compound  space group  case  functional  volume [Å3/atom]  experiment
tetragonal LiAgO  I4/mmm  initial symmetry I4̄m2  GGA-PBE  13.7  -
tetragonal Cr₂ZrCN₂  I4mm  (001) in-plane biaxial strain of -1.2%  GGA-PBEsol  9.7  -
orthorhombic AlBN₂  Pmc2₁  +3% uniaxial strain parallel to [100]  LDA  8.0  -
orthorhombic Cs₂ZnBr₄ (cesium tetrabromozincate)  Pnma  +0.5% uniaxial strain parallel to [010]  GGA-PBE  41.4  unstrained Cs2ZnBr4 (Pnma): volume 38.24 Å³/atom (diffraction)
ZrSnS4  P2/m  at 1.5 GPa  PBE+D3(BJ)  21.3  -
rhombohedral PdNi  R3̄m  -0.5% uniaxial strain parallel to [112̄0]  GGA-PBE  13.3  -
hexagonal ScV₂N₂Br  P6̄m2  -  SCAN  13.0  -
Mg2Cd3HgTe6  Cm  +3% biaxial strain in the (100) plane  MACE-MPA-0 (machine-learned potential)  36.8  -
monoclinic Zr₂TaTiSi₄  Pm  +3% uniaxial strain parallel to [100]  PET-OMat-S (machine-learned potential)  16.6  -
In4Se3S  Pm  -  LDA  27.2  -
LiNbO3-type lithium tantalate  -  -  GGA-PBE  10.8  volume 10.57 Å³/atom (293 K, diffraction)
monoclinic Sb₂Se₃ (antimony selenide)  C2/m  -  PBE+D3  28.0  Sb2Se3 (Pnma): volume 27.09 Å³/atom (diffraction)